First-principles data

Crystal  Symmetry  System  Functional  Result  experimental value
trigonal Al1 As2 In2 P1(112̄0) surface  #156  film thickness 8.4 Å  DFT (PBE)  mean nearest-neighbor separation 2.514 Å; slab thickness between the outermost nuclei 7.132 Å; minimum nearest-neighbour distance 2.460 Å  -
graphite (carbon)  #194  -  rVV10  atomic volume 9 Å³/atom  volume 8.82 Å³/atom (diffraction)
monoclinic Hf1 S1 Se1  #12  -  rev-vdW-DF2  directionally averaged hole effective mass (harmonic mean) 0.263 m₀  -
1T-TiSe2  P-3m1  -  DFT-LDA  density of states within about 0.2 eV of the Fermi energy 0.331 states/eV per atom; average band velocity magnitude at EF 4.276 10⁵ m/s  -
tetragonal Ge1 Si1 W1(100) surface  #107  film thickness 6.6 Å  DFT (PBE)  density of states within about 0.2 eV of the Fermi energy 0.761 states/eV per atom  -
NbWSi4  Cmmm  (100) surface, 9.1 Å film  DFT (PBEsol)  surface formation energy 2.4 J/m^2  -
Mg3Zn2O5  -  (100) film, about 13 Å thick ({211} on the underlying cubic axes), with Cd for the outermost Zn  DFT (PBEsol)  E_vac − EF 5.3 eV  -
hexagonal barium sulphide(112̄0) surface  #194  film thickness 6.6 Å  WC  calculated direct gap Eg,dir 1.425 eV  bulk BaS (phase not stated): smallest direct gap 3.94 eV (2 K, at X)